Simulation summary

When CuF6Rh (Cm) is calculated with LDA, the net magnetization is 0.19 μB/atom.
When CFeGaMo (P-3m1) is calculated with HISS, the net magnetization is 0.66 μB/atom.
When CdCoF5 (Immm) (strained +3.6% in shear between [010] and [001]) is calculated with HSE06 (remark: doubtful: two programs disagree under PBEsol), the net magnetization is 0.57 μB/atom.
We ran r2SCAN on La2Mn3Sn4Zn (P-4m2) (remark: not the ground state) and found that its net magnetization is 1.13 μB/atom.
When MoSe6Zr3 (R-3) is calculated with N12, the net magnetization is 0.10 μB/atom.
We ran TPSS on VFe2 (I4/mmm) (remark: doubtful) and found that its net magnetization is 1.10 μB/atom.
When Co3MoRu6 (P3m1) (ε_biax = +3% in the (10-10) plane) is calculated with r2SCAN+rVV10 (remark: doubtful: the cells may differ in a second way, such as a distortion that only some of them made, so their differences needn't come from the stated change), the net magnetization is 0.59 μB/atom.
We ran BEEF-vdW on C12H36Cl12O6S6Tc3 (P-1) (at 3 gigapascals) and found that its net magnetization is 0.12 μB/atom.
We ran HSE06 on manganese metagermanate (R32) (remark: not the ground state) and found that its net magnetization is 1.00 μB/atom.
When MgLa2FeO6 (C2/m) (at 6 GPa) is calculated with PBEsol, the net magnetization is 0.20 μB/atom.
We ran LDA on Ba4TiRuO8 (Cmmm) (-1% uniaxial strain along [010]) and found that its net magnetization is 0.14 μB/atom.
We ran HSE06 on O7Sc2V2 (C2/m) (AFM, alternating (110) planes) and found that its net magnetization is 0.00 μB/atom.
We ran N12 on CoIrPtTi (P4222) and found that its net magnetization is 0.36 μB/atom.
We ran MS-B86bl on Al3MnNi2Y3 (P-62m) (ε_biax = -0.75% in the (0001) plane) and found that its net magnetization is 0.37 μB/atom.
When Co2B (I4/mcm) (+0.5% uniaxial strain along [110]) is calculated with HSE12s (remark: doubtful: the cell isn't fully relaxed), the net magnetization is 1.19 μB/atom. As measured, unstrained Co2B (I4/mcm) has a saturation moment per atom of 0.5222 μB (single crystal, easy-axis spontaneous magnetization from Arrott-Belov plots).
We ran PBEsol on CoSi2TaZr (I-4m2) and found that its net magnetization is 0.31 μB/atom.
We ran r2SCAN on Mn2Pd9Zr (P4/mmm) (uniaxial strain ε = +2.4% along [100]) and found that its net magnetization is 0.77 μB/atom.
When CoIrMgSn (F-43m) (ε_biax = -3% in the (110) plane) is calculated with PBEsol, the net magnetization is 0.07 μB/atom.
When Mn2Ir3Ge (P-3m1) (at 6 GPa) is calculated with PBEsol, the net magnetization is 1.48 μB/atom.
We ran r2SCAN on GeOTi3 (Pm-3m) (at the lattice parameters of Ti3PbO) and found that its net magnetization is 0.79 μB/atom.
We ran PBEsol on MnSn2Te4 (C2/m) (120° spiral magnetic order) and found that its net magnetization is 0.00 μB/atom.
We ran PBEsol on CrO4Sc (I41/amd) (initial structure Fddd) and found that its net magnetization is 0.16 μB/atom.
When CdCrO10Si4 (P4/ncc) is calculated with HSE06, the net magnetization is 0.25 μB/atom.
We ran r2SCAN on FeMn3Pt4 (P4/mmm) (remark: not the ground state) and found that its net magnetization is 2.16 μB/atom.